First-principles data

At the DFT (r2SCAN) level, ZrPdHg (Pnma, No. 62) shows a volume of 18.9 A^3/atom. Experimentally, Ca3CrN3 (Cmcm) has a volume of 15.72 Å³/atom (diffraction). At the DFT (r2SCAN) level, Ca3CrN3 (P63/m) shows a volume of 16.2 A^3/atom.